rVV10 predicts that Y4PNS2 (space group P2/m) has a density of states within about 0.2 eV of the Fermi energy of 0.306 states/eV per atom.
PBEsol+SOC gives intermetallic Sc2Ru3Pt (space group R-3m) a density of states within about 0.2 eV of the Fermi energy of 0.768 states/eV per atom.
BEEF-vdW predicts that Ba2IrZnN (space group P4/mmm) has a density of states within about 0.2 eV of the Fermi energy of 0.505 states/eV per atom.
When unstrained Mn3Ge (Pm-3m) is measured, the ordered moment is 0.87 μB (powder, for Mn, saturation magnetisation per Mn). PBEsol+SOC predicts that Cu3Au-type Mn3Ge (-1% isotropic strain within the (001) plane) has a density of states within about 0.2 eV of the Fermi energy of 1.211 states/eV per atom, a highest spin magnetic moment among all atomic sites of 2.323 μB and a maximum absolute site-resolved orbital moment m_orb of 0.018 μB.
r2SCAN+D3(BJ) gives BaCuSi (space group P-6m2) a density of states within about 0.2 eV of the Fermi energy of 0.713 states/eV per atom, an average Fermi velocity of 3.972 10⁵ m/s, an orientationally averaged unscreened plasma frequency of 4.334 eV, an intraband plasma frequency ω_p (E ∥ ab) of 5.220 eV, a Drude plasma frequency for light polarized along c of 1.362 eV and an orientationally averaged ρλ figure of merit of 16.62 10⁻¹⁶ Ω m².
HSE06 hybrid DFT predicts that VP2 (space group P6/mmm) has a density of states within about 0.2 eV of the Fermi energy of 0.505 states/eV per atom and an average Fermi velocity of 5.818 10⁵ m/s.
DFT (PBEsol) predicts that niobium trialuminide (space group P4/mmm) has a density of states within about 0.2 eV of the Fermi energy of 0.437 states/eV per atom and an average Fermi velocity of 5.861 10⁵ m/s.
PBEsol+SOC predicts that MnRuRhGe (manganese ruthenium rhodium germanide) (space group F-43m) has a density of states within about 0.2 eV of the Fermi energy of 0.591 states/eV per atom, a highest spin magnetic moment among all atomic sites of 3.325 μB and a maximum absolute site-resolved orbital moment m_orb of 0.032 μB.
DFT (PBEsol) gives Nb2MoSi6 (niobium molybdenum silicide) (space group C222) a density of states within about 0.2 eV of the Fermi energy of 0.346 states/eV per atom, an isotropic shear modulus μ (Hill approximation) of 152.9 GPa, a Young's modulus E in the Hill approximation of 364.7 GPa, a ν_H of 0.192, a speed of sound (longitudinal, polycrystalline) of 8.222 km/s and a v_t (polycrystal) of 5.075 km/s.
r2SCAN meta-GGA predicts that intermetallic Sr2AgGa (space group P4/mmm) (remark: doubtful) has a density of states within about 0.2 eV of the Fermi energy of 0.691 states/eV per atom and an average Fermi velocity of 4.243 10⁵ m/s.
r2SCAN meta-GGA gives GaSnSb (gallium tin antimonide) (space group P-3m1) (uniaxial strain ε = +1.5% along [1-100]) a density of states within about 0.2 eV of the Fermi energy of 0.019 states/eV per atom, a strain energy E_s of 1.530 meV/atom and a uniaxial stress (tension positive) of 1.041 GPa.
mBEEF predicts that PdPtH6 (palladium platinum hydride) (space group R-3) has a density of states within about 0.2 eV of the Fermi energy of 0.120 states/eV per atom.
HSE06 hybrid DFT gives ordered Ti0.75Zr0.25 (space group P-6m2) (using the Sc3Zr cell parameters) a density of states within about 0.2 eV of the Fermi energy of 0.795 states/eV per atom and an average Fermi velocity of 3.171 10⁵ m/s.
DFT-LDA gives Mg3ZrPt4 (space group Im-3m) a density of states within about 0.2 eV of the Fermi energy of 0.555 states/eV per atom.
mBEEF gives InV4C2Sb (space group P-6m2) a density of states within about 0.2 eV of the Fermi energy of 0.685 states/eV per atom.
r2SCAN meta-GGA predicts that intermetallic TiAu2 (space group I4/mmm) (-2.4% isotropic strain within the (100) plane) has a density of states within about 0.2 eV of the Fermi energy of 0.445 states/eV per atom, an average Fermi velocity of 3.098 10⁵ m/s, a spin polarization near the Fermi level of 35.47 %, a highest spin magnetic moment among all atomic sites of 0.429 μB, a strain energy E_s of 4.618 meV/atom and an average of the two in-plane principal stresses (tension taken as positive) of -1.993 GPa.